Simulation summary

Crystal  Space group  Case  Theory  Remark  Result  measured
ζ′-Au5Sn  -  -  r2SCAN  -  cell length a 5.130 Å; cell length c 14.52 Å; ρ 16.61 g/cc; mean NN distance 2.930 Å  a = 5.092, c = 14.333 Å (diffraction), density 17.08 g/cm³ (ζ', hcp)
orthorhombic YZnNiGe2  F222, #22  -  r2SCAN  -  cell length a 5.674 Å; lattice parameter b 5.677 Å; cell length c 10.40 Å; ρ 7.101 g/cc; mean NN distance 2.561 Å; mean interatomic distance between nickel and its 4 nearest neighbouring atoms 2.427 Å  -
trigonal HfTiSnO6  P312, #149  -  r2SCAN  -  cell length a 5.166 Å; cell length c 4.457 Å; ρ 7.109 g/cc; mean NN distance 1.994 Å; smallest first-neighbour distance of tin 2.094 Å; longest Sn–neighbour distance in the first coordination sphere 2.094 Å  -
rhombohedral MgHgZn2S4  R3m, #160  (0001) biaxial strain, ε = -1.2%  HSE06  -  cell length a 3.911 Å; cell length c 39.38 Å; ρ 4.622 g/cc; mean NN distance 2.381 Å; smallest first-neighbour distance of magnesium 2.419 Å; longest Mg–neighbour distance in the first coordination sphere 2.448 Å  -
rhombohedral TiMoS4  R3m, #160  -  r2SCAN+D3(BJ)  -  cell length a 3.244 Å; cell length c 36.21 Å; ρ 4.106 g/cc; mean NN distance 2.412 Å; smallest first-neighbour distance of molybdenum 2.416 Å; longest Mo–neighbour distance in the first coordination sphere 2.417 Å  -
Ni3In2Ge  P6/mmm  -  r2SCAN  -  cell length a 4.984 Å; cell length c 4.475 Å; ρ 8.251 g/cc; mean NN distance 2.548 Å  -
orthorhombic CaAg2  Imma, #74  (010) biaxial strain, ε = -1.5%  r2SCAN  -  cell length a 4.608 Å; lattice parameter b 7.380 Å; cell length c 7.992 Å; ρ 6.252 g/cc; mean NN distance 2.866 Å; smallest first-neighbour distance of silver 2.703 Å  CaAg2 (Imma): a = 4.68, b = 7.26, c = 8.14 Å (diffraction, on the paper's own axes)
scheelite-type LaAsO4  -  -  HSE06  -  cell length a 5.182 Å; cell length c 11.87 Å; ρ 5.791 g/cc; mean NN distance 1.826 Å; mean interatomic distance between lanthanum and its 8 nearest neighbouring atoms 2.524 Å  a = 5.169 Å (X-ray diffraction)
orthorhombic Ti2Cr  Cmcm, #63  at 2 gigapascals  r2SCAN  -  cell length a 3.056 Å; lattice parameter b 12.76 Å; cell length c 4.570 Å; ρ 5.507 g/cc; mean NN distance 2.446 Å; smallest first-neighbour distance of titanium 2.440 Å  -
rhombohedral Pb3SnO6  R-3, #148  at 1.5 gigapascals  HSE06  -  cell length a 5.884 Å; cell length c 14.12 Å; ρ 9.840 g/cc; mean NN distance 2.167 Å; smallest first-neighbour distance of lead 2.158 Å; longest Pb–neighbour distance in the first coordination sphere 2.635 Å  -
orthorhombic RbKPdBr4  Pmmm, #47  -  r2SCAN  -  cell length a 4.408 Å; lattice parameter b 7.438 Å; cell length c 7.658 Å; ρ 3.642 g/cc; mean NN distance 2.749 Å; smallest first-neighbour distance of rubidium 3.512 Å  -
rhombohedral BaAuH3  R3m, #160  -  HSE06  -  cell length a 5.858 Å; cell length c 8.303 Å; ρ 6.809 g/cc; mean NN distance 1.933 Å  -
hexagonal H  P63/mmc, #194  at 4 gigapascals  HSE06+D3  doubtful: two programs disagree under rVV10  cell length a 2.669 Å; cell length c 4.229 Å; (V − V0)/V0 -39.02 %  -
trigonal Ga2AlAs3  P3m1, #156  at 2 gigapascals  r2SCAN  -  cell length a 3.976 Å; cell length c 9.738 Å; ρ 4.872 g/cc; mean NN distance 2.433 Å; smallest first-neighbour distance of arsenic 2.430 Å; longest As–neighbour distance in the first coordination sphere 2.438 Å  -
monoclinic Rb4HClBr2  P2/m, #10  -  HSE06  -  cell length a 8.199 Å; lattice parameter b 4.737 Å; cell length c 8.236 Å; ρ 2.960 g/cc; mean NN distance 3.289 Å; lattice parameter β (conventional cell) 109.3 degrees  -
tetragonal ordered AlP0.75As0.25  P-4m2, #115  -  r2SCAN  -  cell length a 3.905 Å; cell length c 11.04 Å; ρ 2.719 g/cc; mean NN distance 2.384 Å; smallest first-neighbour distance of phosphorus 2.377 Å; longest P–neighbour distance in the first coordination sphere 2.378 Å  -
cubic FeSi  Pm-3m, #221  -  r2SCAN  -  cell length a 2.726 Å; ρ 6.877 g/cc; mean NN distance 2.361 Å; smallest first-neighbour distance of iron 2.361 Å; longest Fe–neighbour distance in the first coordination sphere 2.361 Å  FeSi (P213): density 6.1 g/cm³; FeSi (Pm-3m): a = 2.77 Å (film, X-ray diffraction)
tetragonal Li2O  P42/mnm, #136  -  PBEsol  -  cell length a 4.288 Å; cell length c 3.065 Å; ρ 1.760 g/cc; mean NN distance 1.890 Å  Li2O (Fm-3m): density 2 g/cm³ (293 K)
In4Se5S  Cm  -  r2SCAN+D3(BJ)  -  cell length a 18.92 Å; lattice parameter b 3.909 Å; cell length c 6.926 Å; ρ 5.779 g/cc; mean NN distance 2.608 Å; lattice parameter β (conventional cell) 96.05 degrees  -
monoclinic Al2BiSbTe4  P2/m, #10  at 3 gigapascals  r2SCAN  -  cell length a 6.945 Å; lattice parameter b 4.002 Å; cell length c 8.011 Å; ρ 6.970 g/cc; mean NN distance 2.912 Å; smallest first-neighbour distance of bismuth 3.204 Å  -
tetragonal HfTiNbN3  I4mm, #107  -  r2SCAN  -  cell length a 3.113 Å; cell length c 13.30 Å; ρ 9.305 g/cc; mean NN distance 2.136 Å; mean interatomic distance between hafnium and its 6 nearest neighbouring atoms 2.196 Å  -
orthorhombic SmYO2Br2  Imma, #74  (001) biaxial strain, ε = +1%  rVV10  -  cell length a 5.590 Å; lattice parameter b 5.618 Å; cell length c 15.88 Å; ρ 5.741 g/cc; mean NN distance 2.586 Å; smallest first-neighbour distance of samarium 2.331 Å  -
La3FeBi  R3m  -  r2SCAN  -  cell length a 7.428 Å; cell length c 9.211 Å; ρ 7.714 g/cc; mean NN distance 2.718 Å; smallest first-neighbour distance of bismuth 3.714 Å; longest Bi–neighbour distance in the first coordination sphere 3.772 Å  -
RbNaTe  P4/nmm  -  HSE06  -  cell length a 5.179 Å; cell length c 8.413 Å; ρ 3.475 g/cc; mean NN distance 3.338 Å  -
Cd2Ge2PAs3  C2  -  PBEsol  -  cell length a 12.59 Å; lattice parameter b 5.905 Å; cell length c 5.861 Å; ρ 5.366 g/cc; mean NN distance 2.431 Å; lattice parameter β (conventional cell) 117.2 degrees  -
3R-WS2  -  -  r2SCAN+D3(BJ)  -  cell length a 3.171 Å; cell length c 18.56 Å; ρ 7.645 g/cc; mean NN distance 2.405 Å; smallest first-neighbour distance of sulfur 2.405 Å; longest S–neighbour distance in the first coordination sphere 2.405 Å  a = 3.162, c = 18.5 Å (3R), density 7.73 g/cm³ (3R)
monoclinic ordered Si1.5Ge0.5C3  Cm, #8  (100) biaxial strain, ε = +1.5%  HSE06  -  cell length a 15.56 Å; lattice parameter b 3.073 Å; cell length c 4.476 Å; ρ 3.708 g/cc; mean NN distance 1.742 Å; smallest first-neighbour distance of carbon 1.614 Å  -
tetragonal Ta2Nb2Ru  I4/mmm, #139  -  r2SCAN  -  cell length a 3.216 Å; cell length c 16.40 Å; ρ 12.70 g/cc; mean NN distance 2.781 Å; mean interatomic distance between ruthenium and its 8 nearest neighbouring atoms 2.771 Å  -
trigonal InAl2N3  P3m1, #156  [0001] axis strained uniaxially by -1.5%  r2SCAN  -  cell length a 3.237 Å; cell length c 7.904 Å; ρ 4.880 g/cc; mean NN distance 1.907 Å; smallest first-neighbour distance of aluminum 1.840 Å; longest Al–neighbour distance in the first coordination sphere 1.956 Å  -
LiAlO2  I41/amd  -  r2SCAN  -  cell length a 3.862 Å; cell length c 8.284 Å; ρ 3.544 g/cc; mean NN distance 1.893 Å  a = 3.887, c = 8.3 Å (δ), density 3.51 g/cm³ (δ)
tetragonal YPt5As  P4/mmm, #123  -  r2SCAN  -  cell length a 4.077 Å; cell length c 7.168 Å; ρ 15.88 g/cc; mean NN distance 2.635 Å  -
Ni4SnSiO8  F-43m  at 2 GPa  HSE06  -  cell length a 8.279 Å; ρ 5.964 g/cc; mean NN distance 1.857 Å; smallest first-neighbour distance of nickel 2.001 Å; longest Ni–neighbour distance in the first coordination sphere 2.137 Å; (V − V0)/V0 -1.005 %  -